Ta-Nb-Mo-W compound Ta2Nb4Mo5W (Cm)
functional: r2SCAN
volume per atom: 17 Å^3/atom

In2Se5S (P1)
functional: PET-OMAD-S+D3(BJ) (machine-learned potential)
volume per atom: 25 Å^3/atom

Cs4SnPbSb4 (I222)
functional: mBEEF
volume per atom: 50 Å^3/atom

Hf-Zr-Pd compound HfZrPd4 (F-43m)
functional: HSEsol
volume per atom: 17 Å^3/atom

Pt4Si5Ge3 (P-43m)
functional: r2SCAN
volume per atom: 17 Å^3/atom

Mg-Ag-Zn-Al compound MgAgZn4Al6 (C2/m)
functional: r2SCAN
volume per atom: 16 Å^3/atom

calcium thioaluminate (CaAl2S4) (I422)
functional: PET-OMAD-S (machine-learned potential)
volume per atom: 21 Å^3/atom

ScInAl2N4 (scandium indium aluminum nitride) (R-3m)
functional: PBEsol
volume per atom: 10 Å^3/atom

CsYTe2 (cesium yttrium telluride) (P-3m1)
functional: PET-OMat-S (machine-learned potential)
volume per atom: 41 Å^3/atom

KTlPdClBr3 (Pm)
functional: PBEsol
volume per atom: 32 Å^3/atom

Ca-Pd-Zn compound CaPd2Zn2 (Fmmm)
functional: PBEsol
volume per atom: 18 Å^3/atom

W2SiP (P4mm)
functional: rVV10
volume per atom: 14 Å^3/atom

Rb4GaBr5 (rubidium gallium bromide) (I4)
functional: HSE06
volume per atom: 41 Å^3/atom

Nb2AlC (niobium aluminum carbide) (R-3m)
functional: r2SCAN
volume per atom: 15 Å^3/atom

Ti2As (I4/mmm)
functional: HSE06
volume per atom: 16 Å^3/atom

potassium tetrafluorogallate (KGaF4) (P4/mmm)
functional: r2SCAN
remark: doubtful: two programs disagree under PBEsol
volume per atom: 15 Å^3/atom
expt.: KGaF4 (Pnma): volume 14.56 Å³/atom (diffraction)

YRu2GeSi (I4mm)
functional: MACE-MPA-0 (machine-learned potential)
volume per atom: 18 Å^3/atom

Ag8SF6 (R-3)
functional: B3LYP+SOC
volume per atom: 17 Å^3/atom

Ga2SnI6 (gallium tin iodide) (R3)
functional: r2SCAN+D3(BJ)
volume per atom: 41 Å^3/atom

yttrium sulfide fluoride (YSF) (Pnma)
functional: r2SCAN
volume per atom: 21 Å^3/atom
expt.: YSF (P63/mmc): volume 19.88 Å³/atom (diffraction)

MgCd3Te4 (magnesium cadmium telluride) (R3m)
functional: r2SCAN+D3(BJ)
volume per atom: 34 Å^3/atom

In2SnTeO8 (Cmmm), under 6 GPa pressure
functional: r2SCAN
volume per atom: 12 Å^3/atom

In3Al2As5 (R3m), +1.5% uniaxial strain along [0001]
functional: HSE06
volume per atom: 26 Å^3/atom

MnHfF6 (manganese hafnium fluoride) (R-3)
functional: r2SCAN+rVV10
remark: doubtful: it relaxed to a cell whose proportions differ from the given one's by over 8%
volume per atom: 14 Å^3/atom

Na2CrOCl5 (Cm)
functional: HSE06
volume per atom: 26 Å^3/atom

In2AlN3 (indium aluminum nitride) (P3m1), under biaxial strain of -2% in the (0001) plane
functional: r2SCAN
volume per atom: 13 Å^3/atom

Eu2FeH6 (europium iron hydride) (Fm-3m)
functional: PBEsol
volume per atom: 10 Å^3/atom

MnCo2Ge (manganese cobalt germanide) (Fm-3m), uniaxial strain ∥ [111]: -0.8%
functional: PBEsol
volume per atom: 11 Å^3/atom

Ga2Al2P3Sb (C2)
functional: PBEsol
volume per atom: 22 Å^3/atom

KLi2SeCl (I4mm)
functional: LAK
volume per atom: 23 Å^3/atom

SnSi4C3Ge2 (Cm)
functional: r2SCAN+rVV10
volume per atom: 15 Å^3/atom

Mg-Cd-Pt-In compound MgCdPt2In2 (P-4m2), under biaxial strain of +2% in the (001) plane
functional: r2SCAN
volume per atom: 22 Å^3/atom